First-principles data

[r²SCAN+D3(BJ)] SrCaSn2O6 (strontium calcium tin oxide) [Imm2]: ΔE_f = -2.54 eV atom⁻¹
[LDA] Mg2SSe [P-4m2]: calculated lowest direct band-gap energy E_dir = 2.732 eV
[PET-MAD-S 1.6+D3(BJ) (machine-learned potential)] Ba2SrCaTe4 (barium strontium calcium telluride) [P2/m]: Hill-averaged shear modulus G_H = 20.74 GPa, Young's modulus (Voigt–Reuss–Hill average) = 52.06 GPa, Voigt-Reuss-Hill Poisson ratio ν_VRH = 0.255, polycrystalline longitudinal sound velocity = 3.575 km/s, transverse sound velocity v_t of the polycrystalline aggregate = 2.050 km/s, θ_D^el = 201.0 K
[SevenNet-0 (machine-learned potential)] SrFeOsO6 (strontium iron osmium oxide) [P312]: Hill-averaged shear modulus G_H = 26.73 GPa, Young's modulus (Voigt–Reuss–Hill average) = 72.07 GPa, frequency of the highest optical mode at Γ in the computed cell = 700.4 1/cm, enthalpy of mixing ΔH_mix from the P-31m end members SrOs2O6 and SrFe2O6 = -237.8 meV/atom, Voigt-Reuss-Hill Poisson ratio ν_VRH = 0.348, polycrystalline longitudinal sound velocity = 4.526 km/s
[HISS] NbSi4C2Ge3 [Imm2]: calculated bandgap energy = 0.00 eV
[PET-OMat-S (machine-learned potential)] Mg2CdS2Se [Cmc21]: Hill-averaged shear modulus G_H = 17.88 GPa, Young's modulus (Voigt–Reuss–Hill average) = 48.02 GPa, Voigt-Reuss-Hill Poisson ratio ν_VRH = 0.343, polycrystalline longitudinal sound velocity = 4.731 km/s, transverse sound velocity v_t of the polycrystalline aggregate = 2.315 km/s, θ_D^el = 264.0 K
[BLYP] beta-Nb2N [P-31m] (remark: doubtful: it includes the strain energy of another functional's geometry): ΔE_f = -0.84 eV atom⁻¹; vs experimental value: formation enthalpy = -255.6 kJ/mol (298.15 K, combustion bomb calorimetry)
[EAM (force field)] L12 TaCo3 [Pm-3m], +0.8% biaxial strain in the (111) plane: lowest zone-center optical phonon frequency (negative if imaginary) = 152.4 1/cm
[HSE06] SrRhSi [P4/nmm] (remark: without LO-TO splitting): highest optical phonon frequency at Γ = 367 1/cm
[PBEsol] CaPbO3 (calcium lead oxide) [C2/m]: lowest zone-center optical phonon frequency (negative if imaginary) = 78.03 1/cm
[BEEF-vdW] PtZn3 [Pmm2]: volume per atom = 15.0 Å3/atom
[PBEsol] LiNbO3-type MgTiO3 [R3c]: θ_D^el = 713.0 K; vs experimental value: MgTiO3 (R-3): Debye temperature = 687 K (from elastic constants, from the density and sound velocities measured by Liebermann)
[r²SCAN+D3(BJ)] tetragonal SrWO4: lowest zone-center optical phonon frequency (negative if imaginary) = 74.59 1/cm, average high-frequency dielectric constant = 3.375, mean long-wavelength refractive index = 1.837, optical anisotropy Δn (n_e − n_o) = 0.010; vs experimental value: refractive index = 1.9267 (scheelite, single crystal, at 435.8 nm, in the basal plane, minimum deviation prism)
[HISS] BaSrIn intermetallic [F-43m]: lowest zone-center optical phonon frequency (negative if imaginary) = 88.34 1/cm
[HSE06] MgLu3Y2 intermetallic [P4/mmm]: volume per atom = 30.4 Å3/atom
[LDA] YAgSn2S4 (yttrium silver tin sulfide) [P2/m] (remark: without LO-TO splitting): highest optical phonon frequency at Γ = 285 1/cm
[r²SCAN+rVV10] CaFeOTe [P21/m], on the lattice of CaFeOSe (remark: doubtful: differences from other cells or methods may come from unequal k-meshes, smearings or other settings): highest spin magnetic moment among all atomic sites = 3.152 μB
[PBEsol] Ba2AlTaO6 [Fm-3m]: static dielectric constant ε_0 = 22.9
[GFN1-xTB (tight binding)] In4GaP4Bi [Imm2]: incompressibility = 61 GPa
[PET-MAD-S 1.6 (machine-learned potential)] KCaBN2 [I-4m2] (remark: doubtful: the cell is unstable against strain in DFT): c11 = 43.85 GPa, c12 = 75.17 GPa, c13 = 34.51 GPa, c33 = 63.12 GPa, c44 = -5.95 GPa
[PBEsol] CsKLi4AsP [Pmm2] (remark: doubtful): static dielectric constant ε_0 = 13.1
[TM] TiWB (titanium tungsten boride) [Cmcm]: D(E) averaged from about 0.2 eV below to about 0.2 eV above E_F = 0.496 states/eV per atom
[PBEsol] In2S3 (indium sulfide) [C2/m]: volume per atom = 22.8 Å3/atom; vs experimental value: In2S3 (R-3c): volume = 21.83 Å³/atom (diffraction)
[vdW-DF2] NiAs-type TiS, uniaxial [1-100] strain of -1.2%: lowest zone-center optical phonon frequency (negative if imaginary) = 205.6 1/cm
[r²SCAN+D3(BJ)] CB4Cl6O [R3m], 4.5 GPa: ΔV/V_0 = -18.87 %
[r2SCAN] CsK3AuCl3 [Pm-3m]: lowest zone-center optical phonon frequency (negative if imaginary) = 23.68 1/cm, average high-frequency dielectric constant = 2.578, mean long-wavelength refractive index = 1.606, optical anisotropy Δn (n_e − n_o) = 0.000
[PET-MAD-S 1.6 (machine-learned potential)] BaZnOSe [P3m1], on the lattice of BaZnOTe: lowest zone-center optical phonon frequency (negative if imaginary) = 66.01 1/cm
[PBEsol] CuAuIn2Te4 [I-4]: ΔE_f = -0.19 eV atom⁻¹
[HSE06] ScPt2Ni intermetallic [P4/mmm]: ΔE_f = -1.05 eV atom⁻¹
[HSE06] CoPS [Pmn2_1], uniaxial [100] strain of +1%: lowest zone-center optical phonon frequency (negative if imaginary) = 204.1 1/cm
[HSE06] SrMgGa2 intermetallic [Fm-3m]: calculated bandgap energy = 0.00 eV
[HSE06] KAu2SbSe4 [I-42m]: calculated bandgap energy = 0.00 eV